Simulation summary

Si3GeSn2 in I-4m2, under an applied pressure of 2 GPa
functional: GFN1-xTB (tight binding)
V/N: 25 Å^3/atom

Zr2GeSiO8 in I-4
functional: DFT (LDA)
V/N: 10 Å^3/atom

NbTaN2 in Pmm2
functional: revPBE
V/N: 11 Å^3/atom

In4Al2P5As in Pmm2
functional: DFT (PBEsol)
V/N: 24 Å^3/atom

Zn2SeTe in Pmn21, Pm configuration, 50% heteroatomic pairs
functional: DFT (LDA)
V/N: 24 Å^3/atom

TiMg2SiO6 in R3, (10-10) biaxial strain, ε = -1.6%
functional: PET-MAD-S 1.6 (machine-learned potential)
V/N: 9 Å^3/atom

MoV2NbS6 in R3
functional: DFT (PBEsol)
V/N: 16 Å^3/atom

RuHfPb2O6 in C2/m
functional: DFT (PBE)
V/N: 13 Å^3/atom

Sn3TiS7Te in R3m
functional: DFT (PBE)
V/N: 25 Å^3/atom

CoIrGeSi in P21
functional: DFT (PBE)
V/N: 13 Å^3/atom

VNbCN in P4/mmm
functional: DFT (PBEsol)
V/N: 10 Å^3/atom

rhombohedral LaAlO3 in R-3c
functional: PET-OMat-S (machine-learned potential)
V/N: 11 Å^3/atom
experiment: volume = 11.05 Å³/atom (diffraction)

Ge2Sb2Te5 in Cm, uniaxial [001] strain of -1.5%
functional: PET-MAD-S 1.6 (machine-learned potential)
V/N: 32 Å^3/atom

zinc-blende AlAs in F-43m, +1.6% biaxial strain in the (110) plane
functional: DFT (r2SCAN)
V/N: 23 Å^3/atom
experiment: unstrained AlAs (F-43m): volume = 22.67 Å³/atom (diffraction)

Cs3P in Fm-3m, under an applied pressure of 2 GPa
functional: SevenNet-l3i5 (machine-learned potential)
V/N: 38 Å^3/atom

NaKCl2 in P-3m1, (0001) biaxial strain, ε = +0.75%
functional: PET-OMat-S (machine-learned potential)
V/N: 28 Å^3/atom